Calculated properties

Within HSE, CaRe2O8 in P-3m1, No. 164 is found to have a calculated energy gap of 5.92 eV. Within r²SCAN, ScIn4N5 in Cmc2_1, No. 36 is found to have a calculated energy gap of 0.74 eV. Within r²SCAN, IrAl2Si in P-3m1, No. 164 is found to have a calculated energy gap of 0.00 eV. Within HSE, Ba2Sn(BO3)2 in C2/m, No. 12 is found to have a calculated energy gap of 3.06 eV. Within HSE, Li2MoO3(TeO3) in R3, No. 146 is found to have a calculated energy gap of 3.77 eV. Within r²SCAN+rVV10, EuCl5 in Cmmm is found to have a calculated energy gap of 0.00 eV. OsB in P-6m2, No. 187 was studied in r²SCAN+rVV10, where its calculated energy gap equals 0.00 eV. Within DD-r²SCANH with spin-orbit coupling, KGaO2 in Pna21 is found to have a calculated energy gap of 6.78 eV. Within r²SCAN+rVV10, BaHfTe4 in C2/m is found to have a calculated energy gap of 0.00 eV. When ScNbO4 (P2/c) is measured, the band gap is 4.8 eV (monoclinic wolframite-type, powder, UV-vis diffuse reflectance). wolframite-type ScNbO4 in P2/c was studied in HSE, where its calculated energy gap equals 5.13 eV. InSnSBr in Pmn2_1, No. 31 was studied in HSE, where its calculated energy gap equals 1.21 eV. Fe3Pt2Al in Cmmm, No. 65 was studied in r²SCAN+rVV10, where its calculated energy gap equals 0.00 eV.